Computed values

Ga$_{4}$AlAs$_{4}$Sb [No. 8], (010) slab, 8.2 Å thick film; DFT (PBE) (remark: doubtful: it includes the strain energy of another functional's geometry); γ$_{surf}$ 0.6 J/m^2
Ti3WAl8 [Amm2]; DFT (PBEsol); mean density of states in a window of roughly ±0.4 eV centred on E$_{F}$ 0.521 states/eV per atom
TiCoNiAl [No. 99]; DFT (PBE); a 2.986 Å; cell length c 5.730 Å; D$_{calc}$ 6.256 g/cm³; mean nearest-neighbour distance 2.530 Å; smallest interatomic separation 2.518 Å
Al$_{2}$GaB$_{3}$N$_{3}$P$_{3}$ [No. 157], (10-10) slab, 9.6 Å thick film; PW91; ionization potential (IP) 5.1 eV
CdZnSSe [No. 160], (11-20) slab, 8.0 Å thick film; HSE06@PBE; computed smallest valence-to-conduction band gap at the same k-point 2.701 eV [experiment: Cd0.5Zn0.5S0.5Se0.5 (wurtzite, P63mc): band gap = 2.43 eV (film, 300 K, optical transmission)]
Ga$_{2}$TeS, nanosheet; DFT (r2SCAN); CBM depth below vacuum 3.7 eV
Ta$_{4}$V [No. 69], (010) slab, 9.2 Å thick film; DFT (PBE); WF 4.3 eV
Zr$_{2}$Ni [No. 140], neutral $\mathrm{V_{Ni}}$ defect, simulation box of 24 atoms; DFT (LDA); mean density of states in a window of roughly ±0.4 eV centred on E$_{F}$ 1.070 states/eV per atom
WSSe, neutral $\mathrm{V_{W}}$ defect in a sheet, 36-atom cell, μ$_{i}$ = μ$_{i}$(pure element); DFT (PBE) (remark: doubtful: it includes the strain energy of another functional's geometry); formation energy 5.7 eV
TiCuAl$_{4}$ [No. 65], $\mathrm{Fe_{Cu}}$ defect, on 1 of 4 sublattice sites; DFT (r2SCAN) (remark: doubtful: it includes the strain energy of another functional's geometry); energy of substitution -0.3 eV
GaS [No. 166], nanosheet, 3 layers thick; DFT (r2SCAN); ionization potential (IP) 6.0 eV [experiment: GaS (P63/mmc): ionisation energy = 6.5 eV (ultraviolet photoemission in ultrahigh vacuum)]
TiTaWN$_{3}$ [No. 156]; DFT (LDA); mean density of states in a window of roughly ±0.4 eV centred on E$_{F}$ 0.286 states/eV per atom
rocksalt SrS, $\mathrm{Se_{S}}$ defect, on 1 of 27 sublattice sites; DFT (r2SCAN); a 6.052 Å; mean dopant-site bond length (CN = 6) 3.074 Å; relative change in volume per atom 0.454 %
Ag$_{2}$O$_{8}$IBr [No. 82]; PW91; computed largest energy gap near the Fermi level 0.608 eV; computed energy gap between occupied and unoccupied states 0.311 eV
Ga$_{2}$Al$_{3}$Sb$_{4}$As [No. 160], $\mathrm{Hg_{Ga}}$ defect (site 1 of 2), dopant: Hg, 16.7%; DFT (PBE); a 4.344 Å; cell length c 53.19 Å; mean dopant-site bond length (CN = 4) 2.781 Å; relative change in volume per atom 0.788 %
orthorhombic Ca$_{2}$Ge, (010) slab, 4.8 Å thick film; DFT (LDA); CBM depth below vacuum 0.8 eV